Computed values

Ag$_{4}$TeO$_{4}$S in P2$_{1}$3, No. 198, at 10 GPa / HSE06 hybrid DFT / theoretical lowest direct bandgap: 2.209 eV
LaRuSi$_{2}$ in Cmcm, No. 63 / r2SCAN meta-GGA / K$_{0}$: 117 GPa
FeIr$_{2}$ in C2/m, No. 12, spins parallel / DFT (PBEsol) / unit-cell parameter a: 9.648 angstrom / lattice constant b: 2.686 angstrom / unit-cell parameter c: 6.249 angstrom / theoretical density: 18.67 g/cm^3 / avg. NN distance r$_{NN}$: 2.581 angstrom
LiNbO3-type ZnTiO$_{3}$ in R3c, No. 161 / MACE-MPA-0 (machine-learned potential) / V/N: 11 Å³ per atom
MgMnPd6 in I4mm / DFT (PBEsol) / V/N: 15 Å³ per atom
C6H8N2 in P21/c / DFT-LDA / theoretical band-gap energy: 2.4 eV
PdTe2Br6 in P-1 / rVV10 / electron effective mass: 0.71 mₑ
YAlCO in R-3m, -0.8% uniaxial strain along [11-20] / SevenNet-l3i5 (machine-learned potential) / V/N: 13 Å³ per atom
AlB2-type WB2 in P6/mmm / HSE06 hybrid DFT / density of electronic states g(E) within roughly 0.2 eV on either side of the Fermi level: 0.386 states/eV per atom / ⟨v$_{F}$⟩: 8.547 10⁵ m/s / shear modulus (VRH average): 174.3 GPa / VRH Young's modulus: 447.9 GPa / elastic tensor component C$_{11}$: 679.7 GPa / elastic tensor component C$_{12}$: 145.1 GPa
ZrIrNiSn in R3m, No. 160 / r2SCAN meta-GGA / density of electronic states g(E) within roughly 0.2 eV on either side of the Fermi level: 0.732 states/eV per atom / ⟨v$_{F}$⟩: 3.218 10⁵ m/s
Ni$_{4}$Co$_{2}$AuIn$_{3}$ in Pm, No. 6 / PBEsol+DMFT / largest long-lived d-shell local moment in the paramagnetic state: 1.715 μ_B / largest instantaneous d-shell magnetic moment: 1.907 μ_B
Ti$_{3}$Ta$_{3}$C$_{4}$ in P3m1, No. 156 / optPBE-vdW / density of electronic states g(E) within roughly 0.2 eV on either side of the Fermi level: 0.698 states/eV per atom
Ti$_{5}$Au$_{7}$ in C2/m, No. 12 / DFT (PBEsol) / net magnetization: 0.1 μB per atom
NaSr$_{2}$Fe$_{2}$N$_{3}$ in Cc, No. 9 / DFT (PBEsol) / theoretical lowest direct bandgap: 0.307 eV
NaPb$_{4}$Ta$_{3}$O$_{12}$ in Im$\bar{3}$m, No. 229, on the lattice of NaBa4Ta3O12 / r2SCAN+rVV10 / electron effective mass: 0.28 mₑ
LaVMnP2 in I-4m2 / r2SCAN meta-GGA (remark: doubtful) / elastic tensor component C$_{13}$: 63.37 GPa / elastic tensor component C$_{33}$: 123.7 GPa / elastic tensor component C$_{44}$: 44.89 GPa / highest spin magnetic moment among all atomic sites: 3.413 μ_B / local orbital moment on the most magnetic species: 0.018 μ_B / Poisson's ratio (Hill): 0.276
CuCd$_{2}$GaTe$_{4}$ in I$\bar{4}$2m, No. 121 / r2SCAN meta-GGA / shear modulus (VRH average): 19.04 GPa / VRH Young's modulus: 50.12 GPa / elastic tensor component C$_{11}$: 60.32 GPa / elastic tensor component C$_{12}$: 36.43 GPa / elastic tensor component C$_{13}$: 37.86 GPa
9R perovskite BaSiO$_{3}$ / DSH / theoretical band-gap energy: 6.9 eV
CdPb$_{4}$S$_{5}$ in I4/mmm, No. 139, on the lattice of CdPb4Se5 / DFT (PBEsol) / hole eff. mass (directional harmonic avg.): 0.257 mₑ
Pb$_{3}$Mn$_{5}$S$_{8}$ in P3m1, No. 156 / PET-OMat-S (machine-learned potential) (remark: not the ground state; without LO-TO splitting) / highest phonon wavenumber at q = 0 (without LO–TO splitting): 292 cm-1
Mn$_{5}$RuFe$_{4}$ in P4/mmm, No. 123 / DFT (PBEsol) / density of electronic states g(E) within roughly 0.2 eV on either side of the Fermi level: 1.149 states/eV per atom / spin polarisation near the Fermi level: 57.17 % / highest spin magnetic moment among all atomic sites: 2.210 μ_B
Fe$_{13}$Ge$_{3}$ in Pm$\bar{3}$m, No. 221, -1.5% uniaxial strain along [110] / HSEsol / net magnetization: 2.3 μB per atom
NbNi$_{2}$ in I4/mmm, No. 139 / r2SCAN+rVV10 / density of electronic states g(E) within roughly 0.2 eV on either side of the Fermi level: 0.484 states/eV per atom / ⟨v$_{F}$⟩: 3.949 10⁵ m/s
SbTiO3 in R3m / DFT (PBEsol) / density of electronic states g(E) within roughly 0.2 eV on either side of the Fermi level: 0.598 states/eV per atom / spin polarisation near the Fermi level: 69.18 % / highest spin magnetic moment among all atomic sites: 0.676 μ_B
LiAgBi$_{2}$Se$_{4}$ in P2/m, No. 10 / r2SCAN meta-GGA / V/N: 25 Å³ per atom
TiAl3-type VPt$_{3}$, -3% uniaxial strain along [001], other dimensions held / TM / net magnetization: 0.1 μB per atom; vs experimental value: unstrained VPt3 (I4/mmm): saturation moment per atom 0.025 μB (4.2 K, high-field magnetization to 150 kOe)
Li$_{2}$SrSe$_{2}$ in P$\bar{3}$m1, No. 164 / WC / Debye characteristic temperature from elastic data: 309.8 K
PtAuAs$_{2}$ in P$\bar{3}$m1, No. 164 / MS2 / density of electronic states g(E) within roughly 0.2 eV on either side of the Fermi level: 0.449 states/eV per atom / ⟨v$_{F}$⟩: 6.106 10⁵ m/s
CB$_{4}$Cl$_{6}$O in R3m, No. 160, +1.5% shear strain between [11-20] and [0001] / HSE06+D3 / avg. NN distance r$_{NN}$: 1.613 angstrom / minimum first-shell distance around C: 1.132 angstrom / largest C–ligand distance in the first coordination shell: 1.132 angstrom
Pt$_{6}$Mn$_{5}$Al in C2/m, No. 12 / r2SCAN meta-GGA (remark: not the ground state) / theoretical band-gap energy: 0.0 eV
C8H14O6Se2 in P-1, on the lattice of C8H14O6S2 / B3LYP+SOC / theoretical lowest direct bandgap: 6.246 eV
ZrTaC$_{2}$ in P$\bar{3}$m1, No. 164 / PET-OMat-S (machine-learned potential) / V/N: 12 Å³ per atom